Computed values

B4NiSc2 in Ibam
functional: r2SCAN meta-GGA
near-Fermi-level density of states (DOS, window half-width ≈ 0.4 eV): 0.425 states/eV per atom

Ge2NiPd in P21/m, uniaxial strain ε = -3.6% along [001]
functional: HISS
near-Fermi-level density of states (DOS, window half-width ≈ 0.2 eV): 0.213 states/eV per atom

AgHfNb in I4mm
functional: r2SCAN meta-GGA
single-crystal elastic constant C13: 101.1 GPa
single-crystal elastic constant C33: 195.4 GPa
single-crystal elastic constant C44: 45.88 GPa
Poisson's ratio (Voigt–Reuss–Hill average): 0.384
polycrystalline longitudinal sound velocity: 3.968 km/s
transverse wave speed cT in a polycrystalline solid: 1.723 km/s

Al3BNP3 in Cm
functional: rSCAN
hole effective mass mh* harmonically averaged over directions: 0.362 mₑ

MnGeO2 in Cmc21, -1% biaxial strain in the (010) plane
functional: HSE06 hybrid DFT
net spin moment: 0.0 μ_B/atom

AgF5Rb2 in P4/mmm, uniaxial strain ε = -1.5% along [100]
functional: DFT (PBEsol)
near-Fermi-level density of states (DOS, window half-width ≈ 0.2 eV): 0.644 states/eV per atom
energy difference ΔE with respect to the unstrained lattice: 0.265 meV/atom
uniaxial stress (tension positive): -0.451 GPa

C28H16S2 in P21/c, under an applied pressure of 4.5 GPa
functional: HSE06+D3(BJ)
volume per atom: 8 Å³ per atom
experimental value: C28H16S2 (P21/c) at ambient pressure: volume = 10.14 Å³/atom (113 K, diffraction)

PSc5Te4 in Immm
functional: DFT (PBEsol)
θD^el: 299.4 K

As3CsO6Zn in R3
functional: DFT-LDA
remark: doubtful
hole effective mass mh* harmonically averaged over directions: 1.330 mₑ

Ba2ZnSeO6 in Fm-3m
functional: HSEsol
average electron effective mass: 0.22 mₑ

AuSe3ThTl in Cmcm
functional: DFT (PBEsol)
hole effective mass mh* harmonically averaged over directions: 0.542 mₑ
median energy of optical excitations: 3.768 eV

Al2As3In4Sb3 in P3m1
functional: r2SCAN meta-GGA
formation energy: -0.3 eV atom⁻¹

C2Sn2TiZr3 in P3m1, uniaxial strain ε = +2.4% along [11-20]
functional: HSE06 hybrid DFT
volume per atom: 17 Å³ per atom

antimony trisulfide in P21/m
functional: MACE-MPA-0+D3(BJ) (machine-learned potential)
volume per atom: 24 Å³ per atom
experimental value: Sb2S3 (Pnma): volume = 24.33 Å³/atom (225 K, diffraction)

CaO8SrY4 in Amm2, under biaxial strain of +1.2% in the (001) plane
functional: DFT (PBEsol)
volume per atom: 14 Å³ per atom

Co6Pt3Rh in P3m1
functional: HSE06 hybrid DFT
net spin moment: 1.4 μ_B/atom

LaSnSbO6 in P-31c
functional: LAK
remark: doubtful
hole effective mass mh* harmonically averaged over directions: 2.821 mₑ

W2ZnC in R-3m
functional: r2SCAN meta-GGA
B0: 227 GPa

BiCu in Pmma, under biaxial strain of +1% in the (001) plane
functional: r2SCAN+D3(BJ)
remark: doubtful
near-Fermi-level density of states (DOS, window half-width ≈ 0.2 eV): 0.317 states/eV per atom

AuCu2Al in F-43m
functional: DFT-LDA
remark: doubtful: it includes the strain energy of another functional's geometry
formation energy: -0.2 eV atom⁻¹

MgIrAgIn in F-43m
functional: MACE-MPA-0 (machine-learned potential)
volume per atom: 17 Å³ per atom

CaFeGeO6Sr in F-43m
functional: r2SCAN meta-GGA
near-Fermi-level density of states (DOS, window half-width ≈ 0.2 eV): 0.155 states/eV per atom
spin polarization near EF: 99.20 %
largest atomic spin magnetic moment: 3.440 μ_B

FeSi in Pm-3m, +1.5% biaxial strain in the (111) plane
functional: DFT (PBEsol)
energy difference ΔE with respect to the unstrained lattice: 5.536 meV/atom
average in-plane normal stress (+ tensile, − compressive): 5.824 GPa

Cu2Te3Zr in Imm2
functional: DFT (PBEsol)
remark: without LO-TO splitting
maximum zone-center phonon frequency (no LO-TO splitting): 226 1/cm